Simulation summary

| Formula | Symmetry | Case | Functional | Remark | Result | lab value |
|---|---|---|---|---|---|---|
| C3H5AuClN | P21/m | - | HSE06+BSE | - | ground-state direct-exciton binding energy 1.610 eV; optical gap (lowest bright exciton) 3.409 eV; n at 589 nm including e–h interaction 1.909 | - |
| C8H6Cl4 | P-1 | - | HSE06+BSE | - | ground-state direct-exciton binding energy 1.510 eV; optical gap (lowest bright exciton) 2.828 eV; n at 589 nm including e–h interaction 1.914 | - |
| AgAlSe2O8 | C2/m | - | HSE06+BSE | - | ground-state direct-exciton binding energy 1.180 eV; n at 589 nm including e–h interaction 1.797 | - |
| K6OSe2 | P-3m1 | shear strain of +3% between the [1-100] and [0001] directions | HSE06+BSE | - | ground-state direct-exciton binding energy 0.681 eV; optical gap (lowest bright exciton) 2.008 eV | - |
| BaCuAlF6 | P312 | at 1.5 gigapascals | G0W0+BSE | - | ground-state direct-exciton binding energy 2.846 eV | - |
| BaTeP2O8 | C2/m | - | HSE06+BSE | - | ground-state direct-exciton binding energy 0.834 eV; optical gap (lowest bright exciton) 3.554 eV; n at 589 nm including e–h interaction 1.932 | - |
| ZnS2O7 | P-1 | - | HSE06+BSE | - | ground-state direct-exciton binding energy 1.590 eV; n at 589 nm including e–h interaction 1.642 | - |
| NaCdPS4 | I-4 | - | G0W0+BSE | - | ground-state direct-exciton binding energy 1.219 eV; optical gap (lowest bright exciton) 4.451 eV; n at 589 nm including e–h interaction 2.107 | - |
| LuNbO4 | I41/a | at the lattice parameters of LuBiO4 | HSE06+BSE | doubtful | ground-state direct-exciton binding energy 1.085 eV; optical gap (lowest bright exciton) 4.721 eV; n at 589 nm including e–h interaction 2.138 | - |
| InGaCl6 | C2 | - | HSE06+BSE | - | ground-state direct-exciton binding energy 1.280 eV; optical gap (lowest bright exciton) 4.451 eV; n at 589 nm including e–h interaction 1.976 | - |
| Ba2CdF6 | I4/mmm | - | HSE06+BSE | - | ground-state direct-exciton binding energy 1.246 eV; optical gap (lowest bright exciton) 5.885 eV; n at 589 nm including e–h interaction 1.633 | - |
| epsilon-MoO3 | - | uniaxial strain ∥ [100]: -1.5% | HSE06+BSE | - | ground-state direct-exciton binding energy 0.778 eV; optical gap (lowest bright exciton) 3.013 eV; n at 589 nm including e–h interaction 2.556 | unstrained MoO3 (Pnma): refractive index 2.3 |
| urea (CH4N2O) | P-421m | - | HSE06+BSE | - | ground-state direct-exciton binding energy 2.402 eV; optical gap (lowest bright exciton) 5.433 eV; n at 589 nm including e–h interaction 1.656 | refractive index 1.484 (at 589 nm, in the basal plane, mineralogical optical data) |
| SiH4 | C2/c | at 4 gigapascals | HSE06+BSE | - | ground-state direct-exciton binding energy 0.762 eV; optical gap (lowest bright exciton) 6.142 eV; strong-absorption onset (α = 10 μm⁻¹) 6.012 eV; power reflection coefficient at 589 nm 11.01 %; n(589 nm) 1.993 | - |
| Sr2ScAuO6 | Fm-3m | at 6 gigapascals | HSE06+BSE | - | ground-state direct-exciton binding energy 0.895 eV | - |
| Ba3AlO4F | I4/mcm | - | HSE06+BSE | - | ground-state direct-exciton binding energy 0.644 eV; n at 589 nm including e–h interaction 1.965 | - |
| β-cristobalite SiO2 | I-42d | shear strain of +4.5% between the [100] and [001] directions | HSE06+BSE | - | ground-state direct-exciton binding energy 1.322 eV; n at 589 nm including e–h interaction 1.522 | unstrained SiO2 (quartz, P3121): refractive index 1.544 (at 589 nm, birefringent); unstrained SiO2 (α-quartz, P3121): exciton binding energy 0.6 eV (single crystal, approximate, absorption edge minus first exciton peak) |
| C3H9ClSi | P21/m | biaxial ε_∥ = +3%, (100) plane | HSE06+BSE | - | ground-state direct-exciton binding energy 1.630 eV; optical gap (lowest bright exciton) 5.902 eV; n at 589 nm including e–h interaction 1.674 | - |
| LiCa2AgCl6 | R3 | at 1.5 GPa | HSE06+BSE | - | ground-state direct-exciton binding energy 1.327 eV; power reflection coefficient at 589 nm 9.314 %; n(589 nm) 1.879 | - |
| TlSbF4 | C2 | - | HSE06+BSE | - | ground-state direct-exciton binding energy 1.018 eV; optical gap (lowest bright exciton) 4.124 eV; n at 589 nm including e–h interaction 1.990 | - |
| KPF6 | R-3 | shear strain of +5.4% between the [0001] and [11-20] directions | G0W0+BSE | - | ground-state direct-exciton binding energy 3.047 eV; optical gap (lowest bright exciton) 10.75 eV; n at 589 nm including e–h interaction 1.379 | - |
| Ca2AuO2Cl | R-3m | -1% biaxial strain in the (0001) plane | HSE06+BSE | - | ground-state direct-exciton binding energy 0.717 eV; optical gap (lowest bright exciton) 3.378 eV; n at 589 nm including e–h interaction 2.262 | - |
| Y2H2FBr3 | P3m1 | - | HSE06+BSE | - | ground-state direct-exciton binding energy 0.580 eV; optical gap (lowest bright exciton) 4.199 eV; n at 589 nm including e–h interaction 2.156 | - |
| thiourea (CH4N2S) | Pnma | - | HSE06+BSE | - | ground-state direct-exciton binding energy 1.683 eV; optical gap (lowest bright exciton) 3.634 eV; n at 589 nm including e–h interaction 1.960 | - |